Calculated properties

[GFN1-xTB (tight binding)] ordered Sn0.25Ge0.75 (space group R3m), (0001) plane strained biaxially by +1%: mean atomic volume = 26.5 Å3/atom
[GGA-PBEsol] ordered Ga0.25Sc0.75N (space group Pmmm): mean atomic volume = 10.8 Å3/atom
[GGA-PBE] B2 TiZn (space group Pm-3m): mean atomic volume = 15.5 Å3/atom
[r2SCAN+SOC] zinc-blende Si0.5Ge0.5: calculated VBM–CBM gap = 0.73 eV [expt.: Si0.5Ge0.5 (alloy, amorphous): optical gap 1.45 eV (film, hydrogenated a-Si,Ge:H, about 50 at.% Ge, glow discharge, Tauc plot)]
[GGA-PBE] ordered CdS0.5Te0.5 (space group C2/m): calculated VBM–CBM gap = 0.00 eV
[r²SCAN] ordered In0.5Al0.5As (space group P-6m2): mean atomic volume = 25.0 Å3/atom
[GGA-PBEsol] Ti2Sn (space group P6_3/mmc): lattice parameter a = 4.691 angstrom, c-axis lattice parameter = 5.566 angstrom, D_calc = 6.713 g/cm^3, ⟨d_NN⟩ = 2.733 angstrom, min. Ti–1NN distance = 2.709 angstrom, first-shell Ti bond distance (max.) = 3.045 angstrom [expt.: a = 4.653, c = 5.7 Å (diffraction)]
[GGA-PBEsol] Sc4Co7Ge6 (space group Im-3m), under uniaxial strain of +1.6% in the [111] direction, other dimensions fixed: calculated VBM–CBM gap = 0.00 eV
[GGA-PBE] InAlB2N4 (space group Pm), (010) plane strained biaxially by +1% (remark: doubtful): m_h* (harmonic average over directions) = 0.451 m₀
[revTPSS] tungsten trisulfide (WS3) (space group P4/ncc): mean atomic volume = 26.0 Å3/atom
[revTPSS] W3MoS7Te, sheet: calculated E_g (direct) = 1.625 eV
[MACE-MPA-0 (machine-learned potential)] CaCdAsI (space group Pmm2), +1% uniaxial strain along [001]: strain energy per atom = 0.178 meV per atom, σ (uniaxial, tension positive) = 0.159 GPa
[PET-OMat-S (machine-learned potential)] HfZrWMo3 (space group R3m), (0001) plane strained biaxially by -3%: mean atomic volume = 17.7 Å3/atom
[GGA-PBE] La2YLuO6 (space group Pm): min. Lu–1NN distance = 2.183 angstrom, first-shell Lu bond distance (max.) = 2.370 angstrom
[MACE-MPA-0 (machine-learned potential)] Hf3Zr4In (space group Pmm2): mean atomic volume = 22.8 Å3/atom
[GGA-PBEsol] RuOS (space group Pmn2_1), (001) plane strained biaxially by +1.6%: strain energy per atom = 7.049 meV per atom, average in-plane stress (tensile positive) = 5.978 GPa
[PBE+D3(BJ)] SnSTe (space group P3m1), under uniaxial strain of +3% in the [0001] direction, other dimensions fixed: DOS within ~0.4 eV of E_F = 0.390 states/eV per atom, strain energy per atom = 1.976 meV per atom, σ (uniaxial, tension positive) = 0.796 GPa
[DFT-LDA] WMo3Se8 (space group P-6m2), +1.5% biaxial strain in the (0001) plane: mean atomic volume = 19.8 Å3/atom
[GFN1-xTB (tight binding)] Ga2Al3P3As2 (space group R3m), +1.5% [0001] uniaxial strain: strain energy per atom = 1.697 meV per atom, σ (uniaxial, tension positive) = 1.631 GPa
[PBE+D3] gallium phosphide (GaP) (remark: doubtful): electron band mass = 0.31 m₀ [expt.: electron mass 0.35 m_e (zincblende)]
[GGA-PBE] TaWMoN3 (space group R3), (0001) plane strained biaxially by +0.75%: lattice parameter a = 5.068 angstrom, c-axis lattice parameter = 8.574 angstrom, D_calc = 13.13 g/cm^3, ⟨d_NN⟩ = 2.203 angstrom, min. N–1NN distance = 2.199 angstrom, first-shell N bond distance (max.) = 2.222 angstrom
[GGA-PBE] Tl2MnCoBr6 (space group P-3m1), (0001) plane strained biaxially by +0.75%: DOS within ~0.2 eV of E_F = 0.702 states/eV per atom, highest spin magnetic moment among all atomic sites = 4.239 μ_B, strain energy per atom = 0.200 meV per atom, average in-plane stress (tensile positive) = 0.193 GPa
[DFT-LDA] Mg2ZnO3 (space group P3m1), (0001) plane strained biaxially by +1.6%: lattice parameter a = 3.290 angstrom, c-axis lattice parameter = 14.78 angstrom, D_calc = 3.883 g/cm^3, ⟨d_NN⟩ = 1.961 angstrom, min. O–1NN distance = 1.952 angstrom, first-shell O bond distance (max.) = 1.991 angstrom
[GGA-PBEsol] AuCuZn2Si2 (space group F222): mean atomic volume = 15.0 Å3/atom
[PBE+D3(BJ)] WSSe (space group P-3m1): calculated VBM–CBM gap = 0.71 eV [expt.: WSSe (P3m1): optical gap 1.89 eV (film, 1 layer, 4 K, reflectance contrast and photoluminescence)]
[GGA-PBE] BaCrO2 (space group P4/mmm), on the lattice of SrCrO2: DOS within ~0.4 eV of E_F = 0.303 states/eV per atom, highest spin magnetic moment among all atomic sites = 2.984 μ_B
[r²SCAN] WTi3Si2Ge2 (space group Pm): E_form = -0.31 eV per atom
[SevenNet-l3i5 (machine-learned potential)] KTaO3 (space group Pm-3m) (remark: without LO-TO splitting): highest Γ-point phonon frequency = 508 cm-1 [expt.: highest zone-centre phonon 838 cm⁻¹ (cubic perovskite, 295 K, infrared reflectance)]
[revPBE] Cd2BiTaO6 (space group R-3): calculated E_g (direct) = 2.028 eV
[GW (G0W0 from PBE)] HfSnO4 (space group Cmmm), +2% [010] uniaxial strain: calculated E_g (direct) = 3.887 eV
[GGA-PBE] WSnS3Te (space group P3m1): DOS within ~0.2 eV of E_F = 0.153 states/eV per atom
[r2SCAN+rVV10] LaZnSbS (space group P4/nmm): DOS within ~0.2 eV of E_F = 0.103 states/eV per atom